According to r2SCAN+rVV10, a randomly mixed alloy of Zr₀.₈₅₂Te₀.₁₄₈Se₂ (P3̄m1) has a V/N of 26.0 Å³ per atom.

According to r2SCAN+rVV10, ZrTiTe4 (P2/m) has a V/N of 29.1 Å³ per atom.

At the DFT-r2SCAN level, a randomly mixed alloy of Si₀.₈₆₇Ir₀.₁₃₃C (F4̄3m) shows a V/N of 10.7 Å³ per atom.

According to r2SCAN+U, a randomly mixed alloy of LaV₀.₆₂₅Sc₀.₃₇₅O₃ (P2₁/c) has a V/N of 12.6 Å³ per atom.

According to r2SCAN+rVV10, Au₂TeSe (Cm) has a V/N of 24.7 Å³ per atom.

At the r2SCAN+rVV10 level, Pd₂N₂F₃ (C2/m) shows a V/N of 15.1 Å³ per atom.

According to DFT-r2SCAN, Mo₆DyS₈ Chevrel phase has a V/N of 18.1 Å³ per atom.

At the DFT-r2SCAN level, Cu3Se2 (P-421m) shows a V/N of 17.3 Å³ per atom. Experiment gives it a volume of 17.56 Å³/atom (diffraction).

At the r2SCAN+rVV10 level, a randomly mixed alloy of GaTeSe (11.4% Se) (P6₃/mmc) shows a V/N of 29.8 Å³ per atom.

At the r2SCAN+rVV10 level, a randomly mixed alloy of MgZnTe (62.2% Mg) (F4̄3m) shows a V/N of 31.3 Å³ per atom.

At the r2SCAN+rVV10 level, NbTaCuS₄ (P3m1) shows a V/N of 17.7 Å³ per atom.

At the DFT-r2SCAN level, a randomly mixed alloy of Co₀.₅Ga₀.₅Pt₃ (Pm3̄m) shows a V/N of 14.7 Å³ per atom.

According to DFT-r2SCAN, PdNiP (P6̄2m) has a V/N of 12.5 Å³ per atom.

At the r2SCAN+rVV10 level, a randomly mixed alloy of MgTeSe (25% Se) (P6₃mc) shows a V/N of 31.4 Å³ per atom.

At the DFT-r2SCAN level, PtFe₂Ba₃O₉ (P6₃mc) shows a V/N of 13.1 Å³ per atom.

According to r2SCAN+rVV10, a randomly mixed alloy of Bi₂Te₀.₃₃₃Se₂.₆₆₇ (R3̄m) has a V/N of 29.8 Å³ per atom.

At the DFT-r2SCAN level, a randomly mixed alloy of La₂Cu₀.₇₅Pd₀.₂₅O₄ (I4/mmm) shows a V/N of 14.5 Å³ per atom.

According to DFT-r2SCAN, a randomly mixed alloy of ScPd₂Sn₀.₂₅Al₀.₇₅ (Fm3̄m) has a V/N of 16.3 Å³ per atom.

According to DFT-r2SCAN, a randomly mixed alloy of MgTaBiO₆ (P4₂/mnm) has a V/N of 12.1 Å³ per atom.

According to DFT-r2SCAN, a randomly mixed alloy of AgGa₀.₁In₀.₉O₂ (R3̄m) has a V/N of 14.4 Å³ per atom.

At the DFT-r2SCAN level, Sr4Ti4O11 (Amm2) shows a V/N of 12.6 Å³ per atom.

At the DFT-r2SCAN level, a random alloy of GdDyO3 (Ia-3) shows a V/N of 15.3 Å³ per atom.

According to DFT-r2SCAN, a randomly mixed alloy of Ni₀.₄₉₂Ir₀.₅₀₈ (Fm3̄m) has a V/N of 12.6 Å³ per atom.

At the DFT-r2SCAN level, a randomly mixed alloy of (In₀.₇₅La₀.₂₅)₂O₃ (Ia3̄) shows a V/N of 14.3 Å³ per atom.

According to DFT-r2SCAN, eta-Ti3N2 (R-3m) has a V/N of 11.2 Å³ per atom.

At the DFT-r2SCAN level, Ti2Co6B (Fm-3m) shows a V/N of 10.8 Å³ per atom.

According to DFT-r2SCAN, perovskite VSrO₃ has a V/N of 11.3 Å³ per atom. In experiments on VSrO3 (Pm-3m), the volume is 11.32 Å³/atom (diffraction).

According to DFT-r2SCAN, a randomly mixed alloy of (Fe₀.₇₅Rh₀.₂₅)₂MnAl (I4mm) has a V/N of 13.1 Å³ per atom.

According to DFT-r2SCAN, HP2-silicon(IV) sulfide has a V/N of 22.8 Å³ per atom. When SiS2 (I-42d) is measured, the volume is 21.34 Å³/atom (diffraction).

At the DFT-r2SCAN level, a random alloy of ZnGe0.75Si0.25As2 (I-42d) shows a V/N of 22.3 Å³ per atom.

At the r2SCAN+U+rVV10 level, MoInF₆ (C2/m) shows a V/N of 13.7 Å³ per atom.

According to DFT-r2SCAN, a randomly mixed alloy of Ca₀.₁Sr₀.₉MoO₄ (I4₁/a) has a V/N of 14.5 Å³ per atom.